When cubic BAs (F-43m) (+1% biaxial strain in the (001) plane) is calculated with SCAN, the atomic volume is 13.8 A^3/atom. In experiments on unstrained BAs (F-43m), the volume is 13.63 Å³/atom (diffraction).
We ran LDA on orthorhombic InN4Sc3 (Cmmm, #65) and found that its directional harmonic mean hole mass ⟨1/m_h*⟩⁻¹ is 0.412 m0.
When hexagonal BiPd (P63/mmc, #194) is calculated with rSCAN, the calculated band gap is 0.00 eV. As measured, BiPd (orthorhombic, Cmc21) has a band gap of 0 eV (a metal, no gap).
When polar orthorhombic O2Zr (at p = 7.5 GPa) is calculated with PBEsol, the calculated direct gap E_g,dir is 3.996 eV. Experimentally, O2Zr (monoclinic, P21/c) at ambient pressure has a smallest direct gap of 5.3 eV (electron energy loss spectroscopy).
When beta-Sn (I41/amd, #141) is calculated with PBE, the lowest q = 0 optical phonon frequency ν_opt (minus sign if imaginary) is 40.80 cm^-1.
When trigonal HfO6SnZr (P3m1, #156) is calculated with PBE, the CBM effective mass is 0.68 m0.
We ran PBE on a nanosheet of MoSSe (remark: doubtful) and found that its conduction band minimum below the vacuum level is 3.57 eV.
We ran PW91 on monoclinic Ga5In3N8 (Pm, #6) (under biaxial strain of +1% in the (001) plane) and found that its calculated direct gap E_g,dir is 0.580 eV.
We ran PBEsol on tetragonal Ba2O6PbSn (P4/mmm, #123) (under biaxial strain of -1% in the (100) plane) and found that its atomic volume is 14.6 A^3/atom.
When Li3PS4 (I-42m) is calculated with r²SCAN, the directional harmonic mean hole mass ⟨1/m_h*⟩⁻¹ is 1.379 m0.
We ran LDA on cubic Zn (I-43d, #220) and found that its N(E) within ~0.2 eV of E_F is 0.313 states/eV per atom.
We ran PBEsol on rhombohedral Bi2O8Sr3 (R-3m, #166) (remark: doubtful) and found that its directional harmonic mean hole mass ⟨1/m_h*⟩⁻¹ is 1.008 m0.